Simulation summary

HISS run on SnAu (space group Pnma, #62), (100) facet, 8.7 Å film (remark: doubtful: it includes the strain energy of another functional's geometry) finished: surface energy = 0.65 J/m2
PBEsol run on V4PS8 (space group F-43m), neutral V-on-S antisite (4-fold site), 26-atom cell finished: density of states within about 0.4 eV of the Fermi level = 0.622 states/eV per atom, spin polarisation near the Fermi level = -0.67 %, net spin moment of the cell = 1.57 μB, largest spin moment on one atom = 0.317 μB
HSE06 run on AlBiF6 (space group R-3, #148), Hf substitutional on Bi, 1 in 4 finished: calculated widest gap near the Fermi level = 6.214 eV, calculated gap between filled and empty levels = 0.000 eV, net spin moment of the cell = 1 μB, largest spin moment on one atom = 0.151 μB
HSE06 run on V2Sr2O7 (space group C2/m, #12), (110) facet, 5.9 Å film finished: calculated smallest direct gap = 5.006 eV; vs experiment: bulk V2Sr2O7 (P-1): band gap = 2.97 eV (powder, UV-visible absorption edge)
rev-vdW-DF2 run on SrZn2Sn2 (space group P21/m), (100) surface, 14.0 Å film finished: work function = 3.85 eV
HSE06@PBE run on ordered Ge0.8Si0.2 (space group C2/m, #12), (100) facet, 5.7 Å film, hydrogen-capped finished: calculated smallest direct gap = 2.551 eV; vs experiment: Ge0.8Si0.2 (hexagonal (lonsdaleite, 2H) random alloy, P63/mmc): band gap = 0.57 eV (nanostructure, 4 K, photoluminescence)
PBEsol+D3(BJ) run on Ga3NAs2 (space group C2221), Pb substituting for Ga (next to 2 N), 1 in 12 (remark: doubtful: it includes the strain energy of another functional's geometry) finished: substitution energy = 1.96 eV
HSE06 run on InMg5 (space group Amm2, #38), (100) facet, 4.8 Å film (remark: doubtful) finished: density of states within about 0.2 eV of the Fermi level = 0.550 states/eV per atom